Be2As2O7 (P-31m) by r²SCAN+rVV10 => atomic volume 11.1 Å3/atom
lithium indium selenide (R-3m) by HSE => atomic volume 21.5 Å3/atom
tricobalt tetroxide (Cmmm) by r²SCAN => atomic volume 9.3 Å3/atom; vs experiment: Co3O4 (Fd-3m): volume 9.43 Å³/atom (296 K, diffraction)
HfTiO4 (C2/c) by r²SCANh => atomic volume 10.4 Å3/atom
P14S6 (P1) by r²SCAN+D4 => atomic volume 23.9 Å3/atom
Zn2HfS4 (P-3m1) by r²SCAN+rVV10 => atomic volume 21.3 Å3/atom
CrMoCl6 (R-3) by GGA-PBE => atomic volume 22.3 Å3/atom
KCuF4 (C2/c) by r²SCAN+rVV10 => atomic volume 13.2 Å3/atom
CsLi2Ba2MgF9 (P63/mmc) by r²SCAN => atomic volume 13.6 Å3/atom
Ba2RuO3(BO3) (R-3m) by r²SCAN => atomic volume 13.5 Å3/atom
BaMo2P2 (I4/mmm) by r²SCAN => atomic volume 20.9 Å3/atom
CuSe2Cl (P21/c) by r²SCAN+D4 => atomic volume 23.6 Å3/atom
Al3VO6 (P-1) by r²SCAN+U => atomic volume 8.9 Å3/atom
TaWSi (Pnma) by GGA-PBE => atomic volume 15.6 Å3/atom
BaMgCo2O6 (P-1) by r²SCAN => atomic volume 13.1 Å3/atom
Na2PdSb2 (Cmcm) by r²SCAN+rVV10 => atomic volume 26.1 Å3/atom